Simulation summary

Within r²SCAN+U, MnSe₂O₅ (Fdd2, no. 43) is found to have a volume of 15.9 Å³ per atom. In experiments on MnSe2O5 (Pbcn), the volume is 14.21 Å³/atom (diffraction).